First-principles data

## NbAu4 [I4/m], -2.4% uniaxial strain along [001]
PET-OMat-S (machine-learned potential) results
atomic volume: 18 Å³/atom

## As₅P₃ [P1, No. 1]
vdW-DF2 results
atomic volume: 26 Å³/atom

## Ag3PO4 [P-3m1]
HSE results
atomic volume: 15 Å³/atom
measured: Ag3PO4 (P-43n): volume 13.68 Å³/atom (diffraction)

## lanthanum yttriate [P2₁/m, No. 11]
r²SCAN results
atomic volume: 15 Å³/atom

## MgS2 [Pa-3]
GGA-PBEsol results
atomic volume: 19 Å³/atom

## Hf₂TiCoV₄Ge₄ [Amm2, No. 38], 10 GPa
SG4 results
atomic volume: 14 Å³/atom

## Ga₄Pb [I4/m, No. 87]
PET-OMat-S (machine-learned potential) results
atomic volume: 22 Å³/atom

## KRbI₂BrCl [P1, No. 1]
HISS results
atomic volume: 43 Å³/atom

## MgCu₂GeSe₃Te [Cm, No. 8]
GGA-PBEsol results
atomic volume: 24 Å³/atom

## CuHg₂GaS₄ [I4̄, No. 82]
GGA-PBEsol results
atomic volume: 22 Å³/atom

## In₇NAs₆ [R3m, No. 160]
GGA-PBEsol results
atomic volume: 26 Å³/atom

## Li₅CdCu₄ [Cmmm, No. 65]
HSE results
atomic volume: 15 Å³/atom